Crystal & Space group & System & Theory & Remark & Result & experiment \\
\hline
InGaAlP3 & P3m1 & - & DFT-PBEsol & - & isotropic aggregate VS 3.259 km s⁻¹; Debye temperature ΘD from the average sound velocity 386.1 K & - \\
AgCuI2 & - & sheet & DFT-PBE & - & electron affinity (EA) 3.4 eV & - \\
ordered In0.75Ga0.25Se0.5S0.5 & P3m1 & +3% biaxial strain in the (0001) plane & SCAN & doubtful: it includes the strain energy of another functional's geometry & E(ε) − E(0) 15.01 meV atom⁻¹ & - \\
TaSi4C5 & R3m & - & GFN1-xTB (tight binding) & - & elastic constant C33 374.3 GPa; elastic constant C44 72.49 GPa & - \\
lanthanum iron oxide (LaFeO3) & Pm-3m & - & DFT-PBEsol & - & average volume per atom 11 Å³/atom & LaFeO3 (Pnma): volume = 12.10 Å³/atom (50 K, diffraction) \\
SbVTe4 & - & freestanding sheet, +3% uniaxial strain in its plane, at right angles to a shortest lattice vector, other dimensions held & DFT-PBE & doubtful & E(ε) − E(0) 6.505 meV atom⁻¹ & - \\
KYTi2O6 & P4/mmm & at 3 GPa & AM05 & - & conduction-band effective mass 0.55 m_0 & - \\
titanium orthosilicate (TiSiO4) & F-43m & - & AM05 & - & static εr 5 & Ti0.5Si0.5O2 (alloy): static permittivity = 23 (sol-gel film calcined at 600 C, 0.5 kHz to 13 MHz, approximate) \\
6H-carborundum & P63mc & - & WC & - & reciprocal of the direction-averaged inverse hole effective mass 0.625 m_0 & hole mass = 1 m_e (6H, p-type, Hall measurements) \\
In6PAs3Sb2 & P3m1 & - & DFT-PBE & - & average volume per atom 25 Å³/atom & - \\
BAl3N4 & Pmm2 & - & DFT-PBE & - & ρ_calc 3.259 g/cm³; mean nearest-neighbor separation 1.748 Å; unit-cell parameter a 2.978 Å; cell length b 5.978 Å; c 4.229 Å; ⟨dNN⟩ (B site, 4-fold coordination) 1.674 Å & - \\
ordered SnHf0.5Ti0.5O3 & I4mm & - & DFT-PBEsol & - & unit-cell parameter a 5.593 Å; c 8.437 Å; ρ_calc 7.043 g/cm³; mean nearest-neighbor separation 2.011 Å; shortest bond length from O to its first coordination sphere 1.786 Å; largest O–ligand distance in the first coordination shell 2.071 Å & - \\
ordered W0.25Mo0.75Te2 & Imm2 & - & optB88-vdW & doubtful & conduction-band effective mass 0.59 m_0 & - \\
Cd2SnMgO4 & P4mm & at 2.5 GPa & DFT-PBE & - & average volume per atom 14 Å³/atom & - \\
ordered Zr0.5Ti0.5O2 & I-4m2 & +3% uniaxial strain along [001] & DFT-PBE & - & average volume per atom 13 Å³/atom & - \\
CuPt-ordered In0.5Ga0.5P & R3m & - & CHGNet 0.3.0 (machine-learned potential) & without LO-TO splitting & maximum zone-center phonon frequency (no LO-TO splitting) 262 cm^-1 & In0.5Ga0.5P (alloy, F-43m): highest zone-centre phonon = 372 cm⁻¹ (infrared transmission) \\